First-principles data

According to r²SCAN+rVV10, K$_3$TeF (Pm-3m, #221) has an elastic shear modulus of 17 GPa and an elastic modulus (E) of 41 GPa.
At the DFT (r2SCAN) level, KNbN2 (Pna21) shows a calculated density of 3.60 g/cc, an energy relative to the most stable decomposition products of -236 meV atom⁻¹ and a cohesive energy per atom of 5.22 eV atom⁻¹.
According to r²SCAN+rVV10, the (31-1) surface of InGa3S6 (Pc) has a surface energy per unit area of 0.63 J/m2.
According to r²SCAN+rVV10, Sr$_2$MgCdSb$_2$Te (R3m, #160) has a net magnetization of 0.00 Bohr magnetons per atom.
At the DFT (r2SCAN) level, TiSi$_5$O$_{12}$ (C2, #5) shows a cell volume per atom of 13.2 Å³/atom.
According to DFT (r2SCAN), Sr$_4$Bi$_2$O (I4/mmm, #139) has a net magnetization of 0.00 Bohr magnetons per atom.
According to DFT (r2SCAN), the neutral Cu vacancy in La$_7$Cu$_6$RhO$_{21}$ (P-1, #2) (Cu-rich) has a formation enthalpy of 2.79 eV.
At the DFT (r2SCAN) level, the (001) surface of Pd5SnTe2 (I4/mmm) shows a vacuum work function of 4.69 eV.
At the DFT (r2SCAN) level, Zr2Al4C5 (R-3m) shows a cell volume per atom of 12.0 Å³/atom. Experiment gives Zr2Al4C5 (R3m) a volume of 11.86 Å³/atom (diffraction).
At the r²SCAN+rVV10 level, Ti$_9$Cd$_2$Tl$_2$Al$_2$C$_5$ (R3m, #160) shows a net magnetization of 0.00 Bohr magnetons per atom.
According to DFT (r2SCAN), Sr$_3$Au$_4$Al$_4$ (I-43m, #217) has an elastic shear modulus of 17 GPa and an elastic modulus (E) of 47 GPa.
At the r²SCAN+rVV10 level, Cs$_4$NaIn$_2$TaS$_8$ (P4$_2$/nmc, #137) shows a ΔE$_f$ of -1.29 eV atom⁻¹.
According to DFT-PBEsol, CsRh4Ge2As (P4/nmm) has a calculated density of 7.79 g/cc, an energy relative to the most stable decomposition products of 75 meV atom⁻¹ and a total DOS at the Fermi energy of 0.37 per eV per atom.
According to DFT (r2SCAN), Ni$_2$Cd$_3$Ge (Fd-3m, #227) (elements: metals) has a ΔE for the lowest-energy site swap of two unlike atoms of 1.39 eV.
At the r²SCAN+rVV10 level, Mo$_2$O$_5$(TeO$_3$) (P-1, #2) shows a ΔE$_f$ of -1.76 eV atom⁻¹.
According to DFT (r2SCAN), YBiTe (P4/nmm, #129) has a net magnetization of 0.00 Bohr magnetons per atom.